First-principles data

* lithium orthoantimonate (space group I4/mmm), +2.4% biaxial strain in the (001) plane: PET-OMAD-S (machine-learned potential) volume per atom 9.5 Å^3/atom [observed: unstrained Li3SbO4 (P2/c): volume = 9.49 Å³/atom (293 K, diffraction)]
* MgZnTe2 (space group R3m): GGA-PBEsol volume per atom 30.6 Å^3/atom
* HfWO5 (space group Pmn2_1): HSE06@PBE theoretical minimum direct band gap 2.580 eV
* Co2Si (space group I4/mmm), on the lattice of Pt2Si: GGA-PBE ωp ∥ c 4.764 eV, mean ρ0 × λ over crystal directions 6.848 10⁻¹⁶ Ω m², ρ0λ within the basal plane 6.947 10⁻¹⁶ Ω m², product of resistivity and electron mean free path along the c direction 6.659 10⁻¹⁶ Ω m²
* CuIn (space group Pm-3m): PBE+D3(BJ) enthalpy of formation 0.16 eV per atom
* magnesium metagermanate (space group C2/m), +3% biaxial strain in the (001) plane: GGA-PBE (remark: doubtful) direction-averaged hole mass mh (harmonic mean) 2.420 m_e
* LaScBi2O6 (space group R3): HSE theoretical E_gap 4.11 eV
* NaPb (space group Pm-3m): PET-MAD-S 1.6 (machine-learned potential) volume per atom 27.3 Å^3/atom [observed: NaPb (I41/acd): volume = 31.04 Å³/atom (diffraction)]